DFT results

Crystal	Symmetry	System	Functional	Result	experiment
hexagonal Cu3(BO3)2	P-62m	-	r2SCAN+U	mass density 2.91 g/cm^3; energy above the lowest-energy combination of other phases 136 meV atom⁻¹	-
rhombohedral FeAlRh2O6	R3	-	r2SCAN+U	shear modulus G 102 GPa; Young's modulus 267 GPa	-
VMn2Co3B3	Pmma	(311) surface	DFT (r2SCAN)	E_surf 2.8 J m⁻²	-
LiNi4O8	F-43m	(100) surface	DFT (r2SCAN)	E_surf 0.9 J m⁻²	-
tetragonal MnNbN	P4/nmm	double counting: following, bands: r2scan, kelvin: 600	r2SCAN+DMFT at 600 K, paramagnetic	DMFT bandgap Eg in the PM phase 0.0 eV; long-lived local magnetic moment (DMFT) 0.87 μ_B; DMFT instantaneous local magnetic moment 2.07 μ_B	-
monoclinic TiNb2O5	Cc	-	r2SCAN+U	volume 11 A^3/atom	-
tetragonal InVO4	I4_1/amd	-	DFT (r2SCAN)	volume 12 A^3/atom	InVO4 (Cmcm): volume = 13.53 Å³/atom (diffraction)
cubic Nb3Fe2Pd	Fd-3m	-	DFT (r2SCAN)	mass density 8.72 g/cm^3; energy above the lowest-energy combination of other phases 234 meV atom⁻¹; E_coh 5.36 eV per atom; Fermi-level density of states 1.04 per eV per atom	-
orthorhombic Mo4B	Pmmn	-	DFT (r2SCAN)	E_f -0.2 eV per atom	-
rhombohedral ZrSbN3	R3c	-	DFT (r2SCAN)	total magnetic moment per atom 0.0 μB/atom	-
orthorhombic AlPS4	I222	(013)-oriented surface	r2SCAN+rVV10	E_surf 0.1 J m⁻²	-
Cr4NbW2O14	P42nm	transition: Néel	r2SCAN+U fit to orders	mean-field T_N from exchange constants fitted to magnetic orderings 153 K; Curie-Weiss temperature from energy mapping 39 K; spin-wave bandwidth from exchange constants fitted to magnetic orderings 130 meV; spin-wave speed c from a spin model fitted to the energies of magnetic orderings 2.4 km/s	-